[r²SCAN] Pt3Ni3Ge2Si in #189: shear modulus μ = 57 GPa, Young's modulus E = 157 GPa
[r²SCAN] MgSr2PoO6 in #148: net spin moment = 0.00 μB per atom
[r²SCAN] Co2NbGe in Fm-3m: ΔHf = -0.20 eV atom⁻¹
[r²SCAN] bismuth orthoborate in #9: cell volume per atom = 12.9 Å3/atom; vs measured: BiBO3 (P21/c): volume 13.07 Å³/atom (diffraction)
[HSE06] Ho4Ba3O9 in #155: ΔHf = -3.30 eV atom⁻¹
[PBE] LaCl3 in Pm-3m: ΔHf = -1.97 eV atom⁻¹; vs measured: LaCl3 (P63/m): formation enthalpy -1100 kJ/mol (298 K)
[r²SCAN+U] Mn2Y2Sr5O10 in #166: largest atom-resolved magnetic moment = 4.11 μ_B, net magnetization = 0.00 T, E(lowest non-FM order) − E(FM) = -87 meV per magnetic atom
[r²SCAN+U] Ba2CeWO6 in R-3: calculated Eg = 0.43 eV
[r²SCAN+U] MnPbSi2O6 in #15: net spin moment = 0.00 μB per atom
[HSE06] TmAgF4 in Pmn21 (remark: 4f levels left out): calculated direct gap Eg^dir = 4.46 eV
[r²SCAN] Rh3Mn3CeAs4 in #187: cell volume per atom = 16.4 Å3/atom
[HSE06] K3LiO2 in Ibam: net spin moment = 0.00 μB per atom